Computed values

We ran r2SCAN meta-GGA on Na3OBr [Pm-3m] and found that its shear modulus is 25 GPa and its Young's modulus is 62 GPa.

When magnesium nickel hydride (MgNi₃H₆) [R3, rhombohedral] is calculated with r2SCAN meta-GGA, the calculated band gap is 0.00 eV.

When lanthanum magnesium nickel oxide (La₂MgNiO₆) [R3̄, rhombohedral] is calculated with r2SCAN+U, the density is 6.65 g/cm³ and the energy above competing phases is -9 meV/atom.

When cesium magnesium telluride (Cs₂Mg₃Te₄) [Ibam, orthorhombic] is calculated with diffusion Monte Carlo on cohesion (with LDA's fixed nodes), the cohesive energy by diffusion Monte Carlo is 3.02 eV per atom.

When the SbSiTe₃ (0001) surface [R3̄, rhombohedral] is calculated with r2SCAN meta-GGA, the surface energy is 0.04 J/m².

We ran r2SCAN meta-GGA on ZrSi2O6 [C2/c] and found that its formation energy is -3.23 eV per atom.

We ran r2SCAN meta-GGA on EuIr₂Al₂ intermetallic [P4/nmm, tetragonal] (element: Eu) and found that its range of the isomer shifts of ¹⁵¹Eu's sites is 0.00 mm/s and its quadrupole coupling of ¹⁵¹Eu is 1.00 mm/s.

We ran r2SCAN meta-GGA on the LaMn₂GeN (100) surface [Cmcm, orthorhombic] and found that its surface energy is 1.39 J/m².

We ran r2SCAN meta-GGA on DyFe₂Al intermetallic [P3̄m1, trigonal] (remark: 4f moments left out) and found that its largest atomic moment is 2.69 μB, its magnetisation is 0.75 T, its size of the spin polarisation at Fermi level is 18 % and its lead of parallel spins over the best other order is 13 meV per magnetic atom.

When ScFeGe [P-62m] is calculated with r2SCAN meta-GGA, the formation energy is -0.57 eV per atom.

We ran HSE06 hybrid DFT on Gd2S3-type Y₂O₃ [Pnma, orthorhombic] and found that its calculated band gap is 4.27 eV. Measurements on Y2O3 (Ia-3) find a band gap of 5.5 eV.

We ran r2SCAN+rVV10 on alpha-As₂Te₃ [C2/m, monoclinic] and found that its volume is 29.3 Å³ per atom. Experiment gives it a volume of 28.45 Å³/atom (diffraction).

We ran r2SCAN meta-GGA on the (021) surface of barium cobalt arsenide (BaCo₅As₃) [Cmcm, orthorhombic] and found that its surface energy is 1.17 J/m².

We ran r2SCAN meta-GGA on scandium iridium phosphide (Sc₅Ir₁₉P₁₂) [P6̄2m, hexagonal] and found that its formation energy is -0.82 eV per atom.

We ran r2SCAN meta-GGA on BaGe₆N₈ [Imm2, orthorhombic] and found that its shear modulus is 79 GPa and its Young's modulus is 197 GPa.

When Mg₂AgCd₈ intermetallic [P4/mmm, tetragonal] is calculated with r2SCAN meta-GGA, the shear modulus is 12 GPa and the Young's modulus is 34 GPa.

We ran r2SCAN meta-GGA on Pd₄AuBi intermetallic [C2/m, monoclinic] and found that its bulk modulus is 149 GPa.

When CaFeSi2O6 [C2/c] is calculated with r2SCAN+U, the largest atomic moment is 3.48 μB, the magnetisation is 0.00 T and the lead of parallel spins over the best other order is -2 meV per magnetic atom.

We ran r2SCAN+rVV10, harmonic on CsTa(PO₄)₂ [C2/m, monoclinic] and found that its lowest optical phonon at Γ (negative if imaginary) by r2SCAN is 53 cm⁻¹, its highest phonon at Γ without the LO shift by r2SCAN is 1291 cm⁻¹, its lowest phonon among the waves that double the cell (negative if imaginary) by r2SCAN is 29 cm⁻¹, its most imaginary phonon (negative, or 0 if there is none) by r2SCAN is 0 cm⁻¹, its top of the phonon spectrum by r2SCAN is 1292 cm⁻¹ and its mean phonon frequency by r2SCAN is 466 cm⁻¹.

When V₃(PO₄)₄ [P2₁/c, monoclinic] is calculated with r2SCAN+U, the net magnetic moment is 0.13 μB per atom.

We ran r2SCAN meta-GGA on KSi₂O₃N [P6₃22, hexagonal] and found that its density is 2.71 g/cm³, its energy above competing phases is 14 meV/atom and its cohesive energy is 5.76 eV/atom.

We ran HSE06 hybrid DFT on Ca₄PI₅ [C2/m, monoclinic] and found that its calculated band gap is 2.97 eV.

We ran r2SCAN meta-GGA on nickel vanadium telluride (Ni₃VTe₄) [P4̄3m, cubic] and found that its largest atomic moment is 1.01 μB, its magnetisation is 0.15 T, its size of the spin polarisation at Fermi level is 18 % and its lead of parallel spins over the best other order is 12 meV per magnetic atom.

When Ca₃SbBO₃ [P6₃/mmc, hexagonal] is calculated with HSE06 hybrid DFT, the calculated least direct gap is 3.22 eV.

We ran r2SCAN meta-GGA on barium strontium titanium oxide (BaSr₂Ti₂O₇) [I4/mmm, tetragonal] and found that its density is 5.41 g/cm³, its energy above competing phases is 3 meV/atom and its cohesive energy is 6.28 eV/atom.

When the (213) surface of Fe5B3 [I4/mcm] is calculated with r2SCAN meta-GGA, the surface energy is 2.59 J/m².

We ran r2SCAN meta-GGA on silver aluminum fluoride (Ag₆AlF₁₂) [R3̄, rhombohedral] and found that its density is 5.69 g/cm³, its energy above competing phases is 9 meV/atom, its cohesive energy is 3.45 eV/atom and its states at Fermi level is 0.21 per eV per atom.

We ran r2SCAN meta-GGA on tantalum germanide (TaGe) [P2₁3, cubic] and found that its excess of the states just below the Fermi level over those just above is 13.4 % and its density of states on the side that has fewer is 0.27 per eV per atom.

When ScAsTe [P4/nmm] is calculated with r2SCAN meta-GGA, the density is 6.12 g/cm³, the energy above competing phases is 73 meV/atom, the cohesive energy is 4.14 eV/atom and the states at Fermi level is 0.32 per eV per atom.

We ran r2SCAN meta-GGA on calcium manganese carbide (Ca₂Mn₂C₃) [C2/m, monoclinic] and found that its shear modulus is 51 GPa and its Young's modulus is 130 GPa.

We ran r2SCAN meta-GGA on CaF2-type CoSi₂ and found that its shear modulus is 80 GPa and its Young's modulus is 212 GPa. Experiment gives it a Young's modulus of 160 GPa.

When the (110) surface of HfSnO4 [Cmmm] is calculated with r2SCAN meta-GGA, the surface energy is 1.45 J/m².